Calculated properties

[DFT-PBEsol] Cs2NaAsF6 (Fm-3m): volume per atom = 17.3 Å3/atom
[HSE06+D3(BJ)] ε-InSe (P-6m2): calculated bandgap = 1.17 eV [measured: band gap 1.31 eV (4 K, near-band-edge photoluminescence peak)]
[DFT-PBEsol] ZrTaB4 (No. 191), 1/1 superlattice: density of states N(E) averaged over approximately EF ± 0.4 eV = 0.224 states/eV per atom, Drude plasma energy ħω_p averaged over directions = 7.343 eV, intraband plasma frequency ωp (E ∥ ab) = 7.534 eV, c-axis unscreened plasma energy = 6.945 eV, direction-averaged ρλ = 8.839 10⁻¹⁶ Ω m², in-plane ρ0 × λ (⊥ c) = 8.440 10⁻¹⁶ Ω m²
[MS2] CdSb2 (No. 98), biaxially strained by +0.75% in the (110) plane: density of states N(E) averaged over approximately EF ± 0.2 eV = 0.086 states/eV per atom
[PET-MAD-S 1.6 (machine-learned potential)] CuGeP2 (No. 122) (remark: without LO-TO splitting): highest phonon wavenumber at q = 0 (without LO–TO splitting) = 342 cm^-1
[mTASK] AgBGeO4 (No. 82): electron effective mass m* = 0.43 m_e
[DFT-PBEsol] CoPt2Cu (No. 123): net magnetic moment μ = 0.64 μB/atom
[DFT-r2SCAN] WC-type MoN (P-6m2), +0.75% shear strain between [1-100] and [11-20]: mean nearest-neighbour (NN) spacing = 2.175 Å, minimum distance from N to its nearest neighbors = 2.175 Å, longest N bond length in the first coordination shell = 2.182 Å
[PET-OMat-S (machine-learned potential)] Ca2C3 (Pnnm): formation enthalpy = -0.19 eV per atom
[DFT-PBEsol] ordered Zn0.25Mg0.75S0.75Se0.25 (No. 160): lowest zone-center optical phonon frequency (negative if imaginary) = 39.37 cm^-1, mean electronic dielectric constant ε∞ = 4.787, n∞ (orientational average) = 2.188, double refraction (ne − no) = -0.034
[DFT-PBEsol] In2Ga3P3Bi2 (No. 160): volume per atom = 26.5 Å3/atom
[DFT (LDA)] W3SiGe5 (No. 5), [001]–[010] shear strain: +5.4%: calculated bandgap = 0.00 eV
[r2SCAN+SOC] Zn3PtGa4 (No. 123): volume per atom = 15.7 Å3/atom
[DFT-PBEsol] Ni3Zn2Al (No. 65): formation enthalpy = -0.40 eV per atom
[DFT-PBEsol] B2 ScPt (No. 221): elastic stiffness constant C44 = 59.45 GPa, isotropic Poisson ratio (VRH) = 0.368, aggregate compressional wave velocity VP = 4.291 km/s, transverse sound velocity vt of the polycrystalline aggregate = 1.964 km/s, Debye characteristic temperature from elastic data = 254.7 K [measured: Debye temperature 227 K (CsCl type, calorimetric, extrapolated to 0 K)]
[DFT-HSE06] TiIrRhPt (No. 47), uniaxial [100] strain of +3%, laterally clamped: lowest zone-center optical phonon frequency (negative if imaginary) = 118.7 cm^-1